Task: estimate the PBEsol result for GaI3O9 (space group #173) (on the lattice of AlI3O9) (remark: without LO-TO splitting).
Answer: highest optical phonon frequency at Γ 788 cm-1

Task: estimate the LDA result for Pb2SeTe (space group R-3m) (remark: without LO-TO splitting).
Answer: highest optical phonon frequency at Γ 127 cm-1

Q: What does r2SCAN give for ordered Sc0.5In0.5N (space group #166) (at 2 GPa) (remark: without LO-TO splitting)?
A: The highest optical phonon frequency at Γ is 608 cm-1.

Task: estimate the PET-OMat-S (machine-learned potential) result for Al2NP (space group #156) (remark: without LO-TO splitting).
Answer: highest optical phonon frequency at Γ 737 cm-1

Task: estimate the MACE-MPA-0 (machine-learned potential) result for rocksalt PrAs (remark: without LO-TO splitting).
Answer: highest optical phonon frequency at Γ 137 cm-1

Task: estimate the PBE result for CaZn2P2 (space group #164) (on the lattice of CaZn2As2) (remark: without LO-TO splitting).
Answer: highest optical phonon frequency at Γ 272 cm-1

Q: What does r2SCAN give for cubic CaZrO3 (space group #221) (at 1.5 GPa) (remark: without LO-TO splitting)?
A: The highest optical phonon frequency at Γ is 624 cm-1.

Q: What does GFN1-xTB (tight binding) give for wurtzite SiC (+0.75% biaxial strain in the (0001) plane) (remark: without LO-TO splitting)?
A: The highest optical phonon frequency at Γ is 708 cm-1.
As measured, unstrained SiC (3C (zinc blende), F-43m) has a highest zone-centre phonon of 797.5 cm⁻¹ (292 K, FTIR reflectance).

Q: What does WC give for LiH2OCl (space group #63) (remark: without LO-TO splitting)?
A: The highest optical phonon frequency at Γ is 3234 cm-1.

Q: What does PBEsol give for MgSiNSb (space group #156) (+2% uniaxial strain along [0001]) (remark: without LO-TO splitting)?
A: The highest optical phonon frequency at Γ is 852 cm-1.

Task: estimate the PET-OMat-S (machine-learned potential) result for YAlN2 (space group #123) (remark: without LO-TO splitting).
Answer: highest optical phonon frequency at Γ 609 cm-1

Q: What does LDA give for In3GaSbP3 (space group #160) (-1% biaxial strain in the (0001) plane) (remark: without LO-TO splitting)?
A: The highest optical phonon frequency at Γ is 319 cm-1.

Task: estimate the SevenNet-0 (machine-learned potential) result for InScO3 (space group #167) (remark: without LO-TO splitting).
Answer: highest optical phonon frequency at Γ 599 cm-1

Q: What does PBEsol+D3(BJ) give for Zn2PCl (space group #156) (remark: without LO-TO splitting)?
A: The highest optical phonon frequency at Γ is 381 cm-1.

Task: estimate the PBEsol result for an atomically thin sheet of MoSSe (remark: without LO-TO splitting).
Answer: highest optical phonon frequency at Γ 393 cm-1

Q: What does PBE give for Rb2PbO3 (space group #63) (remark: without LO-TO splitting)?
A: The highest optical phonon frequency at Γ is 566 cm-1.